We ran MACE-MPA-0 (machine-learned potential) on α-WB (space group I4_1/amd, #141) and found that its volume is 10.5 Å³ per atom. As measured, it has a volume of 10.27 Å³/atom (diffraction).